First-principles data

1. TlPdCrF6 (F-43m): r²SCAN+U magnetic moment 0.56 μ_B/atom
2. Gd₃Ni₂ (C2/m): PBE magnetic moment 1.53 μ_B/atom [observed: net moment 4.2 μB/atom (at 5 K, by magnetisation, on a polycrystal)]
3. CsKH₂ (P6₃/mmc), start: HSE06: derived from G₀W₀@HSE06 G₀W₀ quasiparticle gap opening relative to HSE06 1.78 eV
4. 1T-Gd₂CBr₂: r²SCAN+rVV10 (remark: the magnetic order is undecided) maximum local moment m_max 6.95 μB, μ_0M_s 1.34 T, ferromagnetic stabilization energy relative to the lowest competing magnetic order -0.3 meV per magnetic atom
5. Ca₂MnFe₂O₈ (C2): r2SCAN V/N 11.6 Å³/atom
6. V₂Co₂₁B₆ (Fm-3m): r2SCAN formation enthalpy -0.17 eV per atom
7. RbPtF₃ (Pm-3m): r2SCAN maximum local moment m_max 1.06 μB, μ_0M_s 0.00 T, ferromagnetic stabilization energy relative to the lowest competing magnetic order -247.3 meV per magnetic atom
8. Li₂YScO₄ (I-4m2): r²SCANh calculated lowest direct bandgap 5.78 eV, crystallographic density Dx 3.86 g cm⁻³